Simulation summary

* Li1 Lu1 O8 W2 (P2/c): DFT (r2SCAN) high-frequency dielectric constant ε_∞ (r2SCAN) 4.22
* La1 O6 Pa1 Ra2 (P2₁/c): hybrid DFT (HSE06) calculated energy band gap 5.28 eV
* Eu2 O4 Si1 (Cmcm): DFT (r2SCAN) largest local moment 6.76 μ_B, volume magnetization μ_0M 1.57 T, spin polarization ratio at the Fermi energy (absolute value) 100 %, min(E_non-FM) − E_FM 7 meV per magnetic atom; vs measured: Eu2 O4 Si1 (P21/c): ordered moment 6.36 μB (for Eu, saturation magnetization per Eu ion); Eu2 O4 Si1 (orthorhombic, Pnma): saturation moment per atom 1.86 μB (single crystal, 0 K)
* LuTaO4 (P21): DFT (r2SCAN) ΔH_f -3.47 eV atom⁻¹
* B2 Gd1 Os3 (P6/mmm): DFT (r2SCAN) ΔH_f -0.34 eV atom⁻¹
* calcite-type InBO₃ (R3̄c): DFT (r2SCAN) V/N 10.5 Å³ per atom; vs measured: volume 10.36 Å³/atom (296 K, diffraction)
* Sn1 Te3 Tl4 (I4/mcm): hybrid DFT (HSE06) calculated minimum direct band gap 0.22 eV
* Bi1 Ir1 Se1 (P2₁3): DFT (r2SCAN) bulk modulus B_0 128 GPa
* Al2 F7 Rb1 (P4/mmm): hybrid DFT (HSE06) calculated minimum direct band gap 10.06 eV, ρ 3.43 g/cm³, decomposition energy ΔE_d (compound minus competing phases) 2 meV atom⁻¹
* Cd3 Cs1 K2 Sb3 (P6₃/mcm): r²SCAN+rVV10 ρ 4.68 g/cm³, decomposition energy ΔE_d (compound minus competing phases) 39 meV atom⁻¹, cohesive energy (E_coh) 2.15 eV atom⁻¹
* Li1 Mg24 Zr4 (I4̄3m): DFT (r2SCAN) ΔH_f 0.07 eV atom⁻¹
* F13 Fe2 K2 (P1̄): DFT (r2SCAN) total magnetic moment per atom 0.00 Bohr magnetons per atom
* NaCu3O4 (Pm-3n): DFT (r2SCAN) V/N 9.9 Å³ per atom
* MnAs2O7 (P-1): r²SCAN+U total magnetic moment per atom 0.00 Bohr magnetons per atom
* As2 W1 (C2/m): DFT (r2SCAN) ΔH_f -0.07 eV atom⁻¹
* Ag1 I1 Te3 (Pma2): hybrid DFT (HSE06) calculated minimum direct band gap 1.48 eV
* Ag1 Fe1 S2 (R3m): DFT (r2SCAN) V/N 20.9 Å³ per atom; vs measured: Ag1 Fe1 S2 (I-42d): volume 20.04 Å³/atom (diffraction)
* Au1 Hg2 O4 Tl1 (I4/m), element: Au: PBEsol+U+V (U and V by linear response) maximum local magnetic moment (PBEsol+U+V) 0.00 μ_B
* Lu2GeO5 (C2/c): DFT (r2SCAN) high-frequency dielectric constant ε_∞ (r2SCAN) 3.54
* Mn3 O8 Sr2 (R3̄m): DFT (r2SCAN) (remark: the magnetic order is undecided) largest local moment 2.56 μ_B, volume magnetization μ_0M 0.00 T, min(E_non-FM) − E_FM 0.0 meV per magnetic atom
* As4 La2 Ni3 (P4̄m2): DFT (r2SCAN) ρ 7.45 g/cm³, decomposition energy ΔE_d (compound minus competing phases) 25 meV atom⁻¹, cohesive energy (E_coh) 4.66 eV atom⁻¹, DOS at E_F 0.42 per eV per atom
* BeAl2S4 (I-4): derived from the RPA on formation and cohesion (on PBEsol's orbitals) random-phase approximation (RPA) formation energy E_f normalized per S atom -2.29 eV
* Cu1 Ge1 O3 (P2/m): DFT (r2SCAN) energy lowering from the most stable collinear to a non-collinear spin structure 0.0 meV per magnetic atom, energy gain of noncollinear order at fixed geometry 0.0 meV per magnetic atom, noncoplanar stabilization energy relative to the most stable coplanar or collinear spin configuration 0.0 meV per magnetic atom, stabilisation energy of the lowest-energy order found (collinear or non-collinear) with respect to the candidate's own magnetic order 0.0 meV per magnetic atom, net moment per magnetic atom from an unconstrained noncollinear calculation 0.00 μ_B, magnetization allowing for noncollinear spins 0.00 T
* B4 Ce1 Ir4 (P4₂/n): DFT (r2SCAN) ΔH_f -0.63 eV atom⁻¹